DFT results

Q: What does r2SCAN give for low cristobalite (SiO2) (biaxially strained by +1.2% in the (001) plane)?
A: The computed direct gap Eg,dir is 6.148 eV.
Measurements on unstrained SiO2 (P42/mnm) find an optical gap of 8.75 eV (single crystal, 290 K, optical absorption threshold).

Task: estimate the LDA result for TiMn2 (P63/mmc) (-1% biaxial strain in the (0001) plane).
Answer: DOS within ~0.4 eV of EF 1.236 states/eV per atom, ΔE vs. the undeformed cell 2.519 meV atom⁻¹ and mean in-plane normal stress in the tension-positive convention -3.841 GPa

Q: What does HSE06@PBE give for Ba3PbSn4O12 (Pmm2)?
A: The computed band gap is 2.56 eV.

Task: estimate the r2SCAN+D3(BJ) result for AgSn (R-3m) (remark: doubtful).
Answer: average band velocity magnitude at EF 12.88 10⁵ m/s

Task: estimate the MACE-MPA-0 (machine-learned potential) result for beta-NaFeO2-type LiInS2 (+2.25% [100]/[010] shear strain).
Answer: frequency of the lowest Γ-point optical mode (negative values denote imaginary frequencies) 55.30 1/cm

Task: estimate the r2SCAN result for VNiSi (F-43m).
Answer: mean atomic volume 13.5 A^3/atom

Task: estimate the HSE06 result for CdSnCl4 (C2/m).
Answer: computed direct gap Eg,dir 4.157 eV

Task: estimate the PW91 result for a sheet of SnO.
Answer: ionization energy 5.19 eV

Task: estimate the MACE-MPA-0 (machine-learned potential) result for Fe3Co2 (Fmmm) (+2% biaxial strain in the (100) plane, other dimensions held).
Answer: ΔE vs. the undeformed cell 11.78 meV atom⁻¹ and mean in-plane normal stress in the tension-positive convention 7.824 GPa

Task: estimate the PBE result for Tb5Co2Al (I4/mcm).
Answer: mean atomic volume 23.7 A^3/atom

Q: What does WC give for CaCu5-type LaCo5 (P6/mmm)?
A: The DOS within ~0.2 eV of EF is 1.553 states/eV per atom, the spin polarization P close to the Fermi level is -79.12 % and the largest atomic spin magnetic moment is 1.430 Bohr magnetons.
When it is measured, the ordered moment is 1.6 μB (for Co, 293 K, time-of-flight neutron powder diffraction).

Task: estimate the PBE+D3(BJ) result for GaSbCl3I3 (P3).
Answer: frequency of the lowest Γ-point optical mode (negative values denote imaginary frequencies) 46.04 1/cm, mean high-frequency relative permittivity 5.218 and static refractive index n(0) averaged over directions 2.284